First-principles data

With r2SCAN+rVV10, we obtain for WTeS (space group Pnnm) a bulk modulus of 49 GPa.

Calculations on Y2AgGaO5 (space group P31m) with r2SCAN yield a bulk modulus of 134 GPa.

Calculations on LiBa2Sn (space group Pnma) with r2SCAN yield a bulk modulus of 17 GPa.

Calculations on Ni9SiB2 (space group Pnma) with r2SCAN yield a bulk modulus of 231 GPa.

With r2SCAN, we obtain for PaAuIn (space group F-43m) a bulk modulus of 97 GPa.

Calculations on ZnSn2Se5 (space group P-1) with r2SCAN+rVV10 yield a bulk modulus of 44 GPa.

With r2SCAN, we obtain for BaIr4Bi12 (space group Im-3) a bulk modulus of 82 GPa.

With PBEsol, we obtain for Zr5Nb3N8 (space group Im-3m) a bulk modulus of 292 GPa.

With r2SCAN+rVV10, we obtain for SnO(SeO4) (space group C2/c) a bulk modulus of 62 GPa.

Calculations on Ca4Cu2Te3 (space group P-3m1) with PBEsol yield a bulk modulus of 46 GPa.

Calculations on TiO2 (space group Pm-3m) with r2SCAN yield a bulk modulus of 147 GPa. When TiO2 (P42/mnm) is measured, the bulk modulus is 213 GPa (Hill average of measured elastic constants).

With r2SCAN, we obtain for CaGe2S5 (space group Cmce) a bulk modulus of 29 GPa.

Calculations on RhCu12Ga3 (space group P4/mmm) with r2SCAN yield a bulk modulus of 160 GPa.

Calculations on Mg8Hg3MoTe12 (space group P1) with r2SCAN+rVV10 yield a bulk modulus of 39 GPa.

With r2SCAN+rVV10, we obtain for BaSe2 (space group I4/mcm) a bulk modulus of 42 GPa.

With r2SCAN, we obtain for Co3AuGa2 (space group Pmma) a bulk modulus of 153 GPa.

With r2SCAN+rVV10, we obtain for CaCuBi (space group P63/mmc) a bulk modulus of 53 GPa.

With r2SCAN, we obtain for ScZr19Sb12N3Br (space group P312) a bulk modulus of 108 GPa.

With PBEsol, we obtain for Na3Ga3(TeO6)(AsO4)2 (space group P321) a bulk modulus of 68 GPa.

With r2SCAN, we obtain for Gd2O3 (space group P63mc) a bulk modulus of 128 GPa. As measured, Gd2O3 (C-type cubic, Ia-3) has a bulk modulus of 118 GPa (Birch-Murnaghan fit with B0' = 13.9, high-pressure XRD).

Calculations on CsTaO3 (space group Fd-3m) with r2SCAN+rVV10 yield a bulk modulus of 153 GPa.

With r2SCAN+rVV10, we obtain for (H3O)2SnCl6·8H2O (space group P21/c) a bulk modulus of 16 GPa.

With r2SCAN+rVV10, we obtain for KPtVO4 (space group C2/m) a bulk modulus of 31 GPa.

With r2SCAN, we obtain for LiSb(PO4)2 (space group C2/m) a bulk modulus of 37 GPa.

With r2SCAN, we obtain for Ti4TaC3N2 (space group I4/mmm) a bulk modulus of 293 GPa.

With r2SCAN, we obtain for Tb2MgNi2 (space group P4/mbm) a bulk modulus of 74 GPa.

With r2SCAN, we obtain for Mg2Ni3Ge (space group R-3m) a bulk modulus of 132 GPa.

With r2SCAN+U, we obtain for NiSeO4 (space group Cmcm) a bulk modulus of 83 GPa.

Calculations on Ga4GeSb2Te (space group I-42m) with r2SCAN+rVV10 yield a bulk modulus of 55 GPa.

Calculations on NdAuIn (space group P-62m) with r2SCAN yield a bulk modulus of 86 GPa.

With r2SCAN+D4, we obtain for SiTe2 (space group P63mc) a bulk modulus of 30 GPa.

With r2SCAN, we obtain for Ti3Ir2O10 (space group Cmmm) a bulk modulus of 252 GPa.